First-principles data

Experiment gives the (110) surface of GaP (F-43m) an electron affinity of 3.74 eV ((110) face, photoemission ionisation energy less the band gap). LDA predicts that the (110) surface of zinc-blende GaP (space group F-43m) (7.7 Å film) has a conduction band minimum below the vacuum level of 4.45 eV.
RPBE+D3 predicts that cubic potassium tetrahydridoborate(110) (space group F-43m) (film thickness 9.5 Å) has a conduction band minimum below the vacuum level of 1.32 eV.
LDA predicts that a nanosheet of Mo1 Se2 Te2 W1 (space group Pm) (2 ML) (remark: doubtful) has a conduction band minimum below the vacuum level of 3.99 eV.
GGA-PBE predicts that Al2 Ga2 In1 Sb5(11-20) (space group R3m) (film thickness 6.7 Å) has a conduction band minimum below the vacuum level of 4.56 eV.